DFT results

According to MACE-MPA-0 (machine-learned potential), IrLaH6 (space group R-3m) (-2.4% isotropic strain within the (11-20) plane) has a volume of 9.2 Å³ per atom.
At the DFT-HSE06 level, ZnCu2I4 (space group I-42m) (+2% strain along [100], no Poisson relaxation) shows a computed band gap of 3.07 eV. Experiment gives ZnCu2I4 (I-42m) a band gap of 3.1 eV (film, optical absorption).